Simulation summary

optB88-vdW gives manganese aluminum gallium nitride (Mn6AlGaN2) (Fm-3m) an energy of formation of -0.42 eV/atom.
MACE-MPA-0 (machine-learned potential) predicts that sodium strontium actinium telluride (NaSr2AcTe4) (P2/m) has a bulk modulus of 32 GPa.
PBEsol+SOC predicts that intermetallic Ti3Mo2Cu (P4/mmm) has a density of states within about 0.2 eV of the Fermi level of 1.142 states/eV per atom.
GGA-PBEsol predicts that intermetallic SrPdPt3Ag (R3m) has a volume of 18.0 Å³/atom.
r2SCAN meta-GGA predicts that Y6N3S2O (C2/m) (in the unit cell of Sc6N3S2O) has a density of states within about 0.4 eV of the Fermi level of 0.215 states/eV per atom.
PET-OMat-S (machine-learned potential) predicts that potassium sodium antimonide (K2NaSb) (F-43m) has an energy of formation of -0.39 eV/atom.
r2SCAN+SOC predicts that Sc6BiAs2Se3 (C2/m) has a volume of 21.5 Å³/atom.
PET-OMat-S (machine-learned potential) predicts that calcium indium vanadium fluoride (CaInVF6) (P312) (uniaxial strain ∥ [0001]: -0.75%) (remark: without LO-TO splitting) has a top optical phonon of 473 cm-1.
r2SCAN meta-GGA predicts that Re3Al2Si4 (C2) has a mean distance from the Re site to its 10 nearest neighbours of 2.615 Å.
r2SCAN+D3(BJ) predicts that tantalum sulfide (TaS2) (R-3m) (biaxially strained by -0.8% in the (0001) plane) (remark: without LO-TO splitting) has a top optical phonon of 387 cm-1. As measured, unstrained TaS2 (2H, P63/mmc) has a highest zone-centre phonon of 404 cm⁻¹ (single crystal, 300 K, Raman spectroscopy).
GGA-PBEsol gives MnTiF6 (R-3) (on the lattice of MnNiF6) (remark: without LO-TO splitting) a top optical phonon of 578 cm-1.
GGA-PBEsol predicts that tantalum titanium nitride (Ta2TiN3) (Cm) has a bulk modulus of 330 GPa.
DFT-LDA predicts that MgCdS2 (R3m) has an energy relative to the P-4m2 structure of 1.95 meV/atom.
HSEsol gives intermetallic CaZrPd2 (P4/mmm) (remark: doubtful) a mean Fermi velocity of 5.475 10⁵ m/s.
optB88-vdW predicts that CsClF6 (R-3) (-0.8% biaxial strain in the (0001) plane) has a volume of 16.4 Å³/atom.
HSE06+BSE gives GaPSSe3 (P1) (in the unit cell of AlPSSe3) a binding energy of the lowest direct exciton of 0.347 eV.
PET-MAD-S 1.6 (machine-learned potential) gives intermetallic V2Pt (Fmmm) (remark: without LO-TO splitting) a top optical phonon of 323 cm-1.
PBEsol+SOC gives TaNb3C2N2 (P-6m2) a density of states within about 0.2 eV of the Fermi level of 0.414 states/eV per atom.
PET-OMAD-S (machine-learned potential) gives rock-salt LaP (Fm-3m) a shear modulus (Hill average) of 20.14 GPa, a Young's modulus (Hill average) of 54.96 GPa, an elastic constant C11 of 151.6 GPa, an elastic constant C12 of 25.64 GPa, an elastic constant C44 of 7.02 GPa and a Poisson's ratio (Hill average) of 0.364.
GGA-PBEsol predicts that intermetallic Au3InSnBi (R3) has an energy of formation of -0.07 eV/atom.
r2SCAN+rVV10 predicts that TiMoSe2Te2 (P-6m2) has a density of states within about 0.2 eV of the Fermi level of 0.297 states/eV per atom.
RS-DDH gives InAl3P2As2 (Pmm2) (in the unit cell of GaAl3P2As2) a calculated smallest direct gap of 2.001 eV.
PBEsol+SOC gives lithium manganese antimonide (LiMnSb) (P4/nmm) (remark: not the ground state) a density of states within about 0.2 eV of the Fermi level of 0.701 states/eV per atom, a largest spin moment on one atom of 3.584 μB and a largest orbital moment on one atom, in size of 0.049 μB.
MACE-MPA-0 (machine-learned potential) gives MgYGaGe2 (P3m1) a shear modulus (Hill average) of 29.20 GPa, a Young's modulus (Hill average) of 74.37 GPa, an elastic constant C11 of 96.35 GPa, an elastic constant C12 of 30.04 GPa, an elastic constant C13 of 36.51 GPa and an elastic constant C33 of 93.02 GPa.